Calculated properties

HSE gives NaVO3 in Cc a computed minimum direct band gap of 3.61 eV. Experiment gives NaVO3 (C2/c) a band gap of 3.1 eV (powder, 295 K, diffuse reflectance).

HSE gives rhombohedral CoScO₃ in R3c, No. 161 a computed minimum direct band gap of 3.50 eV.

HSE gives orthorhombic MgZn₅O₆ in Cmmm, No. 65 a computed minimum direct band gap of 2.96 eV.

HSE gives rhombohedral K₄ZnP₂ in R3̄m, No. 166 a computed minimum direct band gap of 1.70 eV.

HSE predicts that tetragonal Rb₂GeCl₂F₄ in I4/mmm, No. 139 has a computed minimum direct band gap of 6.27 eV and a density of 3.29 g/cm3.

HSE predicts that rhombohedral BiInTe₃ in R3m, No. 160 has a computed minimum direct band gap of 1.69 eV.

HSE predicts that KWO2N in C2/c has a computed minimum direct band gap of 4.33 eV.

HSE gives tetragonal Ca₂LaAlO₅ in P4mm, No. 99 a computed minimum direct band gap of 4.65 eV.

HSE gives LiZnB3C3 in C2/m a computed minimum direct band gap of 0.30 eV.

r²SCAN+U gives CsMnI3 in P63/mmc a computed minimum direct band gap of 3.42 eV.

HSE predicts that tetragonal HgZn₃Se₄ in I4̄2m, No. 121 has a computed minimum direct band gap of 1.62 eV.

optB88-vdW predicts that GeBrCl in Pc has a computed minimum direct band gap of 2.44 eV.

HSE gives Bi2InPSe3 in P3m1 a computed minimum direct band gap of 1.30 eV.

HSE predicts that half-Heusler ZrIrSb has a computed minimum direct band gap of 2.54 eV. Experimentally, ZrIrSb (F-43m) has a smallest direct gap of 1.9 eV (powder, diffuse reflectance).

HSE predicts that monoclinic Sr₂HgS₃ in C2/m, No. 12 has a computed minimum direct band gap of 3.80 eV, a density of 4.39 g/cm3 and a formation energy with respect to competing phases of 39 meV per atom.

HSE gives trigonal ScGeS₃ in P3̄1m, No. 162 a computed minimum direct band gap of 1.76 eV.

HSE gives tetragonal ThAgSbO in P4/nmm, No. 129 a computed minimum direct band gap of 0.33 eV.

HSE gives monoclinic PbPtF₈ in C2, No. 5 a computed minimum direct band gap of 3.05 eV.

HSE gives orthorhombic HBrO in P2₁2₁2₁, No. 19 a computed minimum direct band gap of 3.11 eV.

HSE gives LiBH4 in P213 a computed minimum direct band gap of 7.48 eV.

HSE gives orthorhombic Na₂(NO₃)Br in Pnma, No. 62 a computed minimum direct band gap of 4.78 eV.

HSE predicts that stetindite (cerium(IV) orthosilicate) has a computed minimum direct band gap of 3.23 eV.

HSE predicts that tetragonal MgHgSe₂ in P4̄m2, No. 115 has a computed minimum direct band gap of 1.51 eV.

HSE gives rutile-type cobaltous fluoride a computed minimum direct band gap of 5.05 eV and a density of 4.54 g/cm3. Experiment gives it a density of 4.46 g/cm³ (298 K).

HSE gives monoclinic Hg₃RhSe₂F₅ in C2/m, No. 12 a computed minimum direct band gap of 2.51 eV.

r²SCAN gives cubic Ra₂AuSb in Fm3̄m, No. 225 a computed minimum direct band gap of 1.28 eV.

r²SCAN gives Cd3ZnGe4O12 in I41/a a computed minimum direct band gap of 2.16 eV.

HSE gives monoclinic CsBrF₄ (cesium tetrafluoridobromate(III)) in C2/m, No. 12 a computed minimum direct band gap of 5.60 eV, a density of 3.71 g/cm3 and a formation energy with respect to competing phases of 10 meV per atom.

HSE predicts that rhombohedral Zn₃WO₆ in R3, No. 146 has a computed minimum direct band gap of 4.24 eV, a computed energy gap including spin-orbit interaction of 4.18 eV, a density of 7.27 g/cm3 and a formation energy with respect to competing phases of 64 meV per atom.

GGA-PBEsol predicts that orthorhombic Li₂AlF₅ in Immm, No. 71 has a computed minimum direct band gap of 7.48 eV.

HSE predicts that CsSb2ClF6 in Imm2 has a computed minimum direct band gap of 5.04 eV.

HSE predicts that tetragonal Ba₃Cu₂(CN₂)N₂ in P4̄m2, No. 115 has a computed minimum direct band gap of 1.14 eV.